Computed values

* Ti2AlSi3 (space group Amm2): DFT-PBE (remark: doubtful: it includes the strain energy of another functional's geometry) E_f -0.5 eV per atom
* orthorhombic InAlSc2N4 (space group No. 25): DFT-PBE (remark: doubtful: it includes the strain energy of another functional's geometry) E_f -1.0 eV per atom
* B-type Sc2O3 (space group C2/m): DFT-PBEsol E_f -3.6 eV per atom; vs experiment: Sc2O3 (Ia-3): formation enthalpy -455.4 kcal/mol (298 K)
* trigonal CdMg2Cl6 (space group No. 162): vdW-DF-C09 E_f -1.9 eV per atom
* ReVSe2S2, two-dimensional crystal: DFT-PBE E_f -0.7 eV per atom
* wurtzite HgS (space group P63mc): DFT-PBE (remark: doubtful) E_f -0.1 eV per atom; vs experiment: HgS (P3121): formation enthalpy -58.2 kJ/mol (298 K, red form)
* trigonal Ga2Co6NbHfTa2 (space group No. 156): DFT-PBE E_f -0.3 eV per atom
* rhombohedral Ti6Hf2C5 (space group No. 166): SevenNet-l3i5 (machine-learned potential) E_f -0.8 eV per atom
* monoclinic Cd4MgSTe4 (space group No. 8): r2SCAN+D3(BJ) (remark: doubtful: it includes the strain energy of another functional's geometry) E_f -0.7 eV per atom
* zinc-blende BP (space group F-43m): DFT-PBEsol E_f -0.4 eV per atom; vs experiment: formation enthalpy -115.5 kJ/mol (cubic, 298 K)
* wolframite TaInO4 (space group No. 13): r2SCAN+rVV10 E_f -2.7 eV per atom
* Li4SiGeO6 (space group Cm): PW91 E_f -2.2 eV per atom
* Pb4SnSe5 (space group I4/mmm): DFT-PBE (remark: doubtful: it includes the strain energy of another functional's geometry) E_f -0.5 eV per atom
* InTe (space group Fm-3m): DFT-PBE (remark: doubtful: it includes the strain energy of another functional's geometry) E_f -0.3 eV per atom; vs experiment: InTe (I4/mcm): formation enthalpy -71.2 kJ/mol (298.15 K, direct synthesis in a calorimetric bomb)
* orthorhombic Ni9PtMn2 (space group No. 65): DFT-PBEsol E_f -0.1 eV per atom
* PbBi2Te4 (space group R3m), sheet, 1 layer: rev-vdW-DF2 E_f -0.2 eV per atom
* orthorhombic Hg3CdI5Br3 (space group No. 25): DFT (LDA) E_f -0.8 eV per atom
* RhCo2 (space group P-3m1): DFT-PBEsol E_f 0.1 eV per atom
* trigonal Ga2In2STe3 (space group No. 156): MS2 (remark: doubtful: it includes the strain energy of another functional's geometry) E_f -0.4 eV per atom
* monoclinic MnNa3CAsO7 (space group No. 11): DFT-PBE (remark: doubtful: it includes the strain energy of another functional's geometry) E_f -1.6 eV per atom
* rhombohedral AlGaIn2Sb4 (space group No. 160): MACE-MPA-0 (machine-learned potential) E_f -0.1 eV per atom
* tetragonal Sc2AgNaTe4 (space group No. 123): DFT-PBEsol E_f -0.8 eV per atom
* monoclinic PdPtSi2 (space group No. 6): AM05 (remark: doubtful: it includes the strain energy of another functional's geometry) E_f -0.7 eV per atom
* rhombohedral Bi2Te3 (space group No. 166), two-dimensional crystal, 1 monolayer: PBE+D3(BJ) E_f -0.1 eV per atom